Compound	Symmetry	Case	Functional	Result	experiment
orthorhombic BaTiO3	-	-2.4% uniaxial strain along [100]	HSE06	calculated bandgap 4.1 eV	BaTiO3 (P4mm): band gap 3.3 eV (n-type)
rocksalt InN	-	+0.75% uniaxial strain along [001]	LDA	average volume per atom 12 Å³/atom	unstrained InN (P63mc): volume 15.39 Å³/atom (diffraction)
Sn2Hf3Ge5	No. 160	-	PET-OMAD-S (machine-learned potential)	ΔHf 0.3 eV/atom	-
TaVO5	No. 10	at 10 GPa	LDA	average volume per atom 11 Å³/atom	TaVO5 (Pnma) at ambient pressure: volume 16.19 Å³/atom (diffraction)
ZrTiI8	No. 5	-1.5% biaxial strain in the (100) plane, other dimensions held	LDA	calculated Eg (direct) 1.055 eV	-
HfTiNb2N4	No. 10	-	SevenNet-0 (machine-learned potential)	ΔHf -1.4 eV/atom	-
ferroelectric LiNbO3	-	started as Cc	MACE-MPA-0 (machine-learned potential)	average volume per atom 11 Å³/atom	volume 10.61 Å³/atom (293 K, diffraction)
Nb4CN3	No. 25	-	PBEsol	density of electronic states g(E) within roughly 0.2 eV on either side of the Fermi level 0.392 states/eV per atom	-